- Pd4Cu3As (I4/mmm, tetragonal), P_As defect, 1 out of 4: HSE06 hybrid DFT mean density of states in a window of roughly ±0.4 eV centred on EF 0.295 states/eV per atom
- TaSn3S4Se4 (Pm, monoclinic): rVV10 (remark: without LO-TO splitting) highest Γ-point phonon frequency 350 cm-1
- Mg2SSe (I-42d, tetragonal), (110) facet, 10.2 Å slab: PBEsol+D3 E_vac − E_VBM 6.05 eV
- face-centered cubic Ni: MS0 mean density of states in a window of roughly ±0.4 eV centred on EF 1.040 states/eV per atom, spin polarisation of the electronic states near the Fermi level -74.07 %, highest spin magnetic moment among all atomic sites 0.822 Bohr magnetons; vs observed: ordered moment 0.62 μB (for Ni, neutron scattering)
- K5Rb3Th2Se8 (P1): DFT (PBEsol) (remark: doubtful) harmonic average of the effective mass of holes over crystal directions 1.342 mₑ
- Pd3Au3Ag (P63/m, hexagonal): r2SCAN meta-GGA mean density of states in a window of roughly ±0.4 eV centred on EF 0.609 states/eV per atom
- anti-CdI2-type Ti2O, Au_Ti defect, doped with 12.5% gold: GFN1-xTB (tight binding) mean density of states in a window of roughly ±0.4 eV centred on EF 2.337 states/eV per atom
- cubic SrTiO3, Ce_Sr defect, doped with 12.5% cerium: HSE06 hybrid DFT (remark: doubtful) computed maximum gap around the Fermi energy 2.229 eV, net magnetic moment of the simulation cell (spin only) 1.948 Bohr magnetons; vs observed: undoped SrTiO3 (Pm-3m): band gap 3.2 eV (298 K)
- Hf3CuGa3 (C2/m, monoclinic): r2SCAN meta-GGA lattice constant a 9.980 Å, unit-cell parameter b 3.965 Å, cell parameter along the c axis 13.03 Å
- Ti2Au2C (R-3m, rhombohedral): PET-OMAD-S (machine-learned potential) C44 63.56 GPa, VRH Poisson's ratio 0.335, aggregate compressional wave velocity VP 4.426 km s⁻¹, transverse sound velocity vt of the polycrystalline aggregate 2.206 km s⁻¹, ΘD (elastic) 303.9 K
- MnOF2 (P21/c), (010) surface, 12.3 Å film: HSE06 hybrid DFT CBM depth below vacuum 5.96 eV
- ZnHg2Se3 (P1, triclinic): HSE06+D3(BJ) computed E_gap 1.06 eV